Computed values

r²SCAN+rVV10 predicts that Ba₄OF₆ (P4₂/nmc, tetragonal) has a magnetic moment of 0.00 μ_B/atom.

DFT (r2SCAN) gives cesium tetraiodocadmate (Pnma, orthorhombic) a formation energy from the elements of -1.36 eV atom⁻¹.

DFT (r2SCAN) gives NiCrO4 (Cmcm) a degree of elongation of the equilibrium particle shape of 1.16, a flatness of the equilibrium crystal shape of 1.4, a Wulff area fraction of the main facet family of 45 %, an average surface energy of the equilibrium crystal shape of 0.69 J/m2, a 5 nm particle formation energy of -1.588 eV atom⁻¹ and a degree of sphericity of the equilibrium crystal habit of 0.91.

DFT (r2SCAN) predicts that Na₂Nd₂PtO₆ (C2, monoclinic) has a volume of 13.0 Å^3/atom.

DFT (r2SCAN) gives TaPt₆Al (P4/mmm, tetragonal) a formation energy from the elements of -0.76 eV atom⁻¹.

DFT (r2SCAN) predicts that the (111) face of Hf₂Pd₂In (P4/mbm, tetragonal) has a vacuum work function of 3.95 eV.

r²SCAN+rVV10, against HSE06's band edges predicts that interstitial N in Mg2TeSe (R3m) has a donor energy level below the bottom of the conduction band of 2.15 eV, an acceptor ionization energy of 1.32 eV and a depth ΔE of the deepest defect level from the closer of Ec and Ev of 1.31 eV.

DFT (r2SCAN) gives the (100) face of Nd₂Co₃Al₉ (Cmcm, orthorhombic) (non-spin-polarized) a vacuum work function of 3.72 eV.

DFT (r2SCAN) gives HfAu (P4/nmm, tetragonal) a theoretical density of 16.17 g/cc, an energy above the convex hull of competing phases of -24 meV/atom, an E_coh per atom of 5.48 eV atom⁻¹ and a DOS at the Fermi level of 0.47 per eV per atom.

DFT (r2SCAN) predicts that NaAcS₂ (R3̄m, rhombohedral) has a volume of 27.5 Å^3/atom.

RPBE gives the (0001) face of mitrofanovite Pt₃Te₄ a DFT-RPBE adsorption energy E_ads of H of 0.52 eV, a RPBE-calculated adsorption energy E_ads for OOH of 4.291 eV and a H adsorption energy minus OOH adsorption energy (RPBE) of -3.77 eV.

DFT (r2SCAN) gives VNiSi (Pnma) a volume of 12.2 Å^3/atom.

Experiment gives MoSe2 (P63/mmc) a density of 6.9 g/cm³. rev-vdW-DF2 gives 3R-MoSe2 (R3m) a theoretical density of 6.86 g/cc and an energy above the convex hull of competing phases of -265 meV/atom.

DFT (r2SCAN) gives Y₂Pd₅Ga₅ (Pmmm, orthorhombic) a magnetic moment of 0.00 μ_B/atom.

hybrid DFT (HSE06) predicts that La₈MgGa₇O₂₄ (P1̄, triclinic) has a formation energy from the elements of -2.77 eV atom⁻¹.

r²SCANh gives Sr₁₆Ge₇RuO₃₂ (P1, triclinic) a formation energy from the elements of -2.67 eV atom⁻¹.

DFT (r2SCAN) predicts that the (132) surface of ThAuAl2 (Cmcm) has a vacuum work function of 3.77 eV.

the study of doping limits (r²SCAN, against HSE06's band edges) predicts that CaGe₂B₂O₈ (Pnma, orthorhombic) has an n-type doping limit below the CBM of 1.72 eV and a p-type Fermi-level pinning energy above the valence-band maximum of 1.72 eV.

DFT (r2SCAN) gives the (101̄0) face of ordered Ge₀.₂₅Si₀.₇₅O₂ (P3₂21, trigonal) a surface energy σ of 1.23 J/m2.

DFT (PBEsol) predicts that Cu₁₅Te₈ (P3m1, trigonal) has an average surface energy of the equilibrium crystal shape of 0.23 J/m2, a Wulff area fraction of the main facet family of 55 %, a flatness of the equilibrium crystal shape of 2.41, a degree of elongation of the equilibrium particle shape of 1 and a 5 nm particle formation energy of 0.015 eV atom⁻¹.

DFT (r2SCAN) predicts that HfPt₅Si (P4/mmm, tetragonal) has a degree of elongation of the equilibrium particle shape of 1, a flatness of the equilibrium crystal shape of 1.17, an average surface energy of the equilibrium crystal shape of 1.95 J/m2, a 5 nm particle formation energy of -0.788 eV atom⁻¹ and a degree of sphericity of the equilibrium crystal habit of 0.93.

DFT (r2SCAN) gives PrMgRh (Pnma, orthorhombic) a formation energy from the elements of -0.59 eV atom⁻¹.

DFT (r2SCAN) predicts that a dilute Ge solute in D03 Ta3W (Fm-3m) has a dissolution energy of germanium of -0.42 eV, a dissolution energy of germanium at saturation of 0.86 eV, a relaxation volume of the Ge solute of -2.8 Å^3 and an E_bind(Ge–vac) of 0.55 eV.

DFT (r2SCAN) predicts that Bi₂Mn₂O₇ (I4̄2d, tetragonal) has a volume of 11.9 Å^3/atom.

In the lab, GaS (3-layer polytype, R-3m) shows a band gap of 2.55 eV (film, room-temperature photoluminescence). G0W0@r²SCAN gives gallium(II) sulfide (R3̄m, rhombohedral) a theoretical G0W0 band gap of 2.73 eV.

As measured, SnGeS3 (P21/c) has a density of 3.879 g/cm³ (monoclinic, calculated from X-ray cell). r²SCAN+rVV10 gives SnGeS₃ (P2₁/c, monoclinic) a theoretical density of 3.90 g/cc, an energy above the convex hull of competing phases of -5 meV/atom and an E_coh per atom of 3.80 eV atom⁻¹.

r²SCAN+rVV10 predicts that a neutral Ga vacancy in AgHg2GaTe4 (I-42m) (Ga-rich) has a ΔEf of 2.26 eV.

DFT (r2SCAN) predicts that Sc11Ga20RuO48 (F222) has a formation energy from the elements of -2.59 eV atom⁻¹.

r²SCAN+rVV10 gives BaInPb (P63/mmc) a theoretical density of 7.26 g/cc, an energy above the convex hull of competing phases of -14 meV/atom, an E_coh per atom of 3.33 eV atom⁻¹ and a DOS at the Fermi level of 0.10 per eV per atom.

DFT (r2SCAN) gives Sr₃Ni₆Sb₄As₂ (Immm, orthorhombic) a theoretical band gap of 0.00 eV.

HSE06+TS (on r²SCAN+rVV10's structures) gives tin monoxide (Pmn2₁, orthorhombic) (scheme: MBD-FI, parts: layers) a HSE06 exfoliation energy E_exf with TS dispersion correction of 26.1 meV Å⁻².

DFT (r2SCAN) predicts that Sc₄CoRu₃ (I4/mmm, tetragonal) has a maximum local moment m_max of 1.32 μB, a spontaneous magnetization of 0.00 T, a magnitude of the spin polarization at the Fermi level of 0.00 % and an energy of the lowest non-ferromagnetic order relative to the ferromagnetic state of -81 meV per magnetic atom.